DFT results

1. beta-tungsten monoboride (Cmcm, no. 63), at 20 GPa: PET-MAD-S 1.6 (machine-learned potential) volume 10 Å3/atom [observed: WB (I41/amd) at ambient pressure: volume 10.27 Å³/atom (diffraction)]
2. MnP-type palladium monogermanide: MACE-MPA-0 (machine-learned potential) volume 16 Å3/atom [observed: volume 15.75 Å³/atom (diffraction)]
3. Sr₂Zr₂SSe₅ (Amm2, no. 38): PBE volume 28 Å3/atom
4. antimony sulfoiodide (P2₁/m, no. 11): PBE+D3(BJ) volume 32 Å3/atom [observed: SbSI (Pnma): volume 29.49 Å³/atom (diffraction)]
5. GeAl₂Te₄ (R-3m, no. 166): r2SCAN+D3(BJ) volume 28 Å3/atom
6. Nb2Mo2Se5Te3 (Pm), +0.8% uniaxial strain along [001]: r2SCAN+rVV10 volume 24 Å3/atom
7. Cs4TiGeCl12 (R-3m): r2SCAN volume 31 Å3/atom
8. BN (P-6m2), +1.5% uniaxial strain along [11-20]: LDA volume 9 Å3/atom [observed: unstrained BN (F-43m): volume 5.91 Å³/atom (diffraction)]
9. MnCu₂ (Pnma, no. 62), +4.5% uniaxial strain along [100]: SevenNet-0 (machine-learned potential) (remark: doubtful: it relaxed to a cell whose proportions differ from the given one's by over 8%) volume 13 Å3/atom
10. GaBP2 (R3m): LDA volume 15 Å3/atom
11. PdCd₃ (Pm-3m, no. 221), -3% uniaxial strain along [001]: PET-OMAD-S (machine-learned potential) volume 18 Å3/atom
12. CoPtPd₂Si₄ (Pm, no. 6), -0.75% uniaxial strain along [001]: PBE volume 14 Å3/atom
13. PbSn₄S₅ (I4/mmm, no. 139), -2% uniaxial strain along [110]: LDA volume 23 Å3/atom
14. palladium(II) selenide (P4₂/m, no. 84), -3.6% uniaxial strain along [110]: PBEsol volume 19 Å3/atom [observed: unstrained PdSe (P42/mbc): volume 19.50 Å³/atom (153 K, diffraction)]
15. CsTlNb₂O₇ (P4/mmm, no. 123): PBEsol volume 15 Å3/atom
16. cubic gallium antimonide: revTPSS volume 29 Å3/atom